First-principles data

We ran PBEsol on C14 ZrMn2 (space group P63/mmc) and found that its density is 8.076 g/cm³, its nearest-neighbor distance averaged over all atoms is 2.555 Å, its a-axis lattice constant is 4.857 Å, its unit cell dimension c is 8.095 Å and its average distance from the Zr site to its 16 nearest neighbors is 2.897 Å. As measured, it has a = 5.039, c = 8.25 Å (C14, X-ray diffraction).
We ran PBEsol on Pb2ZrRuO6 (space group Fm-3m) and found that its density is 8.978 g/cm³, its nearest-neighbor distance averaged over all atoms is 2.144 Å, its a-axis lattice constant is 8.041 Å and its average distance from the Pb site to its 12 nearest neighbors is 2.843 Å.
We ran PBE on ScNbO4 (space group P-4m2) and found that its density is 5.156 g/cm³, its nearest-neighbor distance averaged over all atoms is 2.013 Å, its a-axis lattice constant is 3.515 Å, its unit cell dimension c is 5.262 Å and its average distance from the Sc site to its 4 nearest neighbors is 2.053 Å.
When ScGd (space group Pm-3m) is calculated with LDA (remark: not the ground state), the density is 6.593 g/cm³, the nearest-neighbor distance averaged over all atoms is 3.210 Å, the a-axis lattice constant is 3.707 Å and the average distance from the Sc site to its 8 nearest neighbors is 3.210 Å.
When CaSi2 (space group P4132) is calculated with PBEsol, the density is 2.531 g/cm³, the nearest-neighbor distance averaged over all atoms is 2.591 Å, the a-axis lattice constant is 6.321 Å and the average distance from the Ca site to its 8 nearest neighbors is 3.156 Å. In experiments on CaSi2 (R-3m), the density is 2.5 g/cm³ (298 K).
We ran PBE on Y2HfTiO7 (space group C2/m) (C2/m chemical order, 100% hetero-pairs) and found that its density is 4.947 g/cm³, its nearest-neighbor distance averaged over all atoms is 1.961 Å, its a-axis lattice constant is 11.70 Å, its b-axis lattice constant is 9.545 Å, its unit cell dimension c is 6.800 Å and its cell angle beta (conventional cell) is 114.2 degrees.
When TiMoC (space group P3m1) is calculated with PBE, the density is 6.824 g/cm³, the nearest-neighbor distance averaged over all atoms is 2.119 Å, the a-axis lattice constant is 3.014 Å, the unit cell dimension c is 4.820 Å and the average distance from the Mo site to its 3 nearest neighbors is 2.125 Å.
We ran PBE+D3(BJ) on As2Te3 (space group C2/m) and found that its density is 6.444 g/cm³, its nearest-neighbor distance averaged over all atoms is 2.746 Å, its a-axis lattice constant is 14.07 Å, its b-axis lattice constant is 4.035 Å, its unit cell dimension c is 9.726 Å and its cell angle beta (conventional cell) is 96.25 degrees. When it is measured, the density is 6.25 g/cm³ (monoclinic) and a = 14.337, b = 4.015, c = 9.887 Å (powder diffraction, on the paper's own axes).
We ran PBE+D3(BJ) on Zr2SSe3 (space group P-3m1) and found that its density is 5.268 g/cm³, its nearest-neighbor distance averaged over all atoms is 2.642 Å, its a-axis lattice constant is 3.712 Å and its average distance from the Zr site to its 6 nearest neighbors is 2.654 Å.
We ran PBEsol on Ti4Fe2CN (space group P-3m1) and found that its density is 5.938 g/cm³, its nearest-neighbor distance averaged over all atoms is 2.193 Å, its a-axis lattice constant is 2.924 Å, its unit cell dimension c is 12.43 Å and its average distance from the Fe site to its 12 nearest neighbors is 2.724 Å.
We ran PBE on Ag3AsSe4 (space group I-42m) and found that its density is 5.510 g/cm³, its nearest-neighbor distance averaged over all atoms is 2.510 Å, its a-axis lattice constant is 6.045 Å, its unit cell dimension c is 11.79 Å and its average distance from the Ag site to its 4 nearest neighbors is 2.660 Å.
We ran rVV10 on Sc2Ge2Se5 (space group P-3m1) and found that its density is 4.768 g/cm³, its nearest-neighbor distance averaged over all atoms is 2.756 Å, its a-axis lattice constant is 3.971 Å, its unit cell dimension c is 16.07 Å and its mean first-shell distance at the Se site is 2.812 Å.
We ran PBE on NbGa2 (space group P6222) and found that its density is 7.568 g/cm³, its nearest-neighbor distance averaged over all atoms is 2.704 Å, its a-axis lattice constant is 5.059 Å, its unit cell dimension c is 6.901 Å and its average distance from the Ga site to its 14 nearest neighbors is 3.012 Å.
When HfSiC2 (space group P63mc) is calculated with PBE, the density is 7.188 g/cm³, the nearest-neighbor distance averaged over all atoms is 1.958 Å, the a-axis lattice constant is 3.371 Å, the unit cell dimension c is 10.82 Å and the average distance from the Hf site to its 4 nearest neighbors is 2.132 Å.
We ran PBE on ZnZrCSe (space group P3m1) and found that its density is 5.132 g/cm³, its nearest-neighbor distance averaged over all atoms is 2.196 Å, its a-axis lattice constant is 3.792 Å, its unit cell dimension c is 6.432 Å and its average distance from the Zn site to its 3 nearest neighbors is 2.201 Å.
We ran PBEsol on CuPt-ordered InSb0.5As0.5 and found that its density is 5.635 g/cm³, its nearest-neighbor distance averaged over all atoms is 2.686 Å, its a-axis lattice constant is 4.460 Å, its unit cell dimension c is 21.88 Å and its minimum In–neighbor distance d_min is 2.636 Å.